DFT results

Formula & Symmetry & Method & Remark & Result & experiment \\
\hline
CrTiN2 & I41/amd & r2SCAN & - & maximum on-site magnetic moment 2.28 μB; saturation magnetisation μ_0M_s 0.71 T; modulus of the electron spin polarization P(E_F) 21 %; ferromagnetic stabilization energy relative to the lowest competing magnetic order 61 meV per magnetic atom & - \\
Ti4NiMg3N8 & R-3m & r2SCAN & - & maximum on-site magnetic moment 1.49 μB; saturation magnetisation μ_0M_s 0.00 T; ferromagnetic stabilization energy relative to the lowest competing magnetic order -33 meV per magnetic atom & - \\
HfCo2Si & Cmcm & r2SCAN & - & maximum on-site magnetic moment 1.24 μB; saturation magnetisation μ_0M_s 0.00 T; ferromagnetic stabilization energy relative to the lowest competing magnetic order -111 meV per magnetic atom & - \\
NiTh2N3 & Immm & r2SCAN+rVV10 & - & maximum on-site magnetic moment 0.37 μB; saturation magnetisation μ_0M_s 0.00 T; modulus of the electron spin polarization P(E_F) 0.00 %; ferromagnetic stabilization energy relative to the lowest competing magnetic order -14 meV per magnetic atom & - \\
ReCoN2 & P-6m2 & r2SCAN & the magnetic order is undecided & maximum on-site magnetic moment 1.85 μB; saturation magnetisation μ_0M_s 0.54 T & - \\
Ta4BSe8 & R3m & r2SCAN & the magnetic order is undecided & maximum on-site magnetic moment 0.22 μB; saturation magnetisation μ_0M_s 0.04 T & - \\
Mo6AcSe8 & R-3 & r2SCAN & the magnetic order is undecided & maximum on-site magnetic moment 0.07 μB; saturation magnetisation μ_0M_s 0.03 T; modulus of the electron spin polarization P(E_F) 22 %; ferromagnetic stabilization energy relative to the lowest competing magnetic order 2 meV per magnetic atom & - \\
Co12HgSi16O41Cl8 & Cm & r2SCAN+U+rVV10 & the magnetic order is undecided & maximum on-site magnetic moment 2.60 μB; saturation magnetisation μ_0M_s 0.40 T; ferromagnetic stabilization energy relative to the lowest competing magnetic order 0.0 meV per magnetic atom & - \\
Ir2NiCo3 & C2/m & r2SCAN & - & maximum on-site magnetic moment 2.10 μB; saturation magnetisation μ_0M_s 1.18 T; modulus of the electron spin polarization P(E_F) 60 %; ferromagnetic stabilization energy relative to the lowest competing magnetic order 53 meV per magnetic atom & - \\
AlCo9Ti2 & P4/mmm & r2SCAN & - & maximum on-site magnetic moment 1.52 μB; saturation magnetisation μ_0M_s 0.84 T; modulus of the electron spin polarization P(E_F) 76 % & - \\
AlMn4Cu7YbGe3Se16 & P1 & HSE06 & the magnetic order is undecided & maximum on-site magnetic moment 4.42 μB; saturation magnetisation μ_0M_s 0.00 T; ferromagnetic stabilization energy relative to the lowest competing magnetic order -4 meV per magnetic atom & - \\
TaHf2ScC4 & R-3m & r2SCAN & the magnetic order is undecided & maximum on-site magnetic moment 0.17 μB; saturation magnetisation μ_0M_s 0.02 T; modulus of the electron spin polarization P(E_F) 33 %; ferromagnetic stabilization energy relative to the lowest competing magnetic order 0.0 meV per magnetic atom & - \\
WMnN2 & P63/mmc & r2SCAN & - & maximum on-site magnetic moment 3.99 μB; saturation magnetisation μ_0M_s 0.00 T; ferromagnetic stabilization energy relative to the lowest competing magnetic order -151 meV per magnetic atom & - \\
Fe2MnSn & P4/mmm & r2SCAN & - & maximum on-site magnetic moment 3.38 μB; saturation magnetisation μ_0M_s 1.71 T; modulus of the electron spin polarization P(E_F) 46 %; ferromagnetic stabilization energy relative to the lowest competing magnetic order 31 meV per magnetic atom & Fe2MnSn (P63/mmc): saturation moment per atom = 1.468 μB (polycrystal, 10 K) \\
Mg3Ni5Pt & P6322 & r2SCAN & the magnetic order is undecided & maximum on-site magnetic moment 0.51 μB; saturation magnetisation μ_0M_s 0.14 T; modulus of the electron spin polarization P(E_F) 42 %; ferromagnetic stabilization energy relative to the lowest competing magnetic order 3 meV per magnetic atom & - \\
Ir5Si4 & R-3m & r2SCAN & the magnetic order is undecided & maximum on-site magnetic moment 0.07 μB; saturation magnetisation μ_0M_s 0.03 T; modulus of the electron spin polarization P(E_F) 32 %; ferromagnetic stabilization energy relative to the lowest competing magnetic order 0.0 meV per magnetic atom & - \\
Mn11ScGe11O33(BO3) & P1 & r2SCANh & the magnetic order is undecided & maximum on-site magnetic moment 4.27 μB; saturation magnetisation μ_0M_s 0.08 T; ferromagnetic stabilization energy relative to the lowest competing magnetic order -16 meV per magnetic atom & - \\
Mn2CaO4 & Fdd2 & r2SCAN+U & - & maximum on-site magnetic moment 3.27 μB; saturation magnetisation μ_0M_s 0.00 T; ferromagnetic stabilization energy relative to the lowest competing magnetic order -54 meV per magnetic atom & Mn2CaO4 (orthorhombic, Pbcm): ordered moment = 3.6 μB (for Mn, 4.2 K) \\
VNb10CrAsTe15 & Pm & r2SCAN & the magnetic order is undecided & maximum on-site magnetic moment 3.47 μB; saturation magnetisation μ_0M_s 0.00 T; modulus of the electron spin polarization P(E_F) 0.00 %; ferromagnetic stabilization energy relative to the lowest competing magnetic order -16 meV per magnetic atom & - \\
Ni3As & Cmcm & r2SCAN & the magnetic order is undecided & maximum on-site magnetic moment 0.18 μB; saturation magnetisation μ_0M_s 0.06 T; modulus of the electron spin polarization P(E_F) 8 %; ferromagnetic stabilization energy relative to the lowest competing magnetic order 1 meV per magnetic atom & - \\
PtCo & Pmma & r2SCAN & - & maximum on-site magnetic moment 2.24 μB; saturation magnetisation μ_0M_s 1.12 T; modulus of the electron spin polarization P(E_F) 61 %; ferromagnetic stabilization energy relative to the lowest competing magnetic order 64 meV per magnetic atom & PtCo (L1_0, P4/mmm): saturation magnetisation = 1 T (298 K); PtCo (P4/mmm): ordered moment = 1.7 μB (powder, for Co, neutron diffraction) \\
Ti4Sb7Se17 & P1 & r2SCAN+D4 & the magnetic order is undecided & maximum on-site magnetic moment 0.32 μB; saturation magnetisation μ_0M_s 0.00 T; modulus of the electron spin polarization P(E_F) 0.00 %; ferromagnetic stabilization energy relative to the lowest competing magnetic order -3 meV per magnetic atom & - \\
CoHfH2 & Pnma & r2SCAN & - & maximum on-site magnetic moment 1.10 μB; saturation magnetisation μ_0M_s 0.32 T; modulus of the electron spin polarization P(E_F) 75 %; ferromagnetic stabilization energy relative to the lowest competing magnetic order 26.5 meV per magnetic atom & - \\
Co3NaGeO8 & R-3m & r2SCAN & the magnetic order is undecided & maximum on-site magnetic moment 0.53 μB; saturation magnetisation μ_0M_s 0.15 T; modulus of the electron spin polarization P(E_F) 100 %; ferromagnetic stabilization energy relative to the lowest competing magnetic order 0.0 meV per magnetic atom & - \\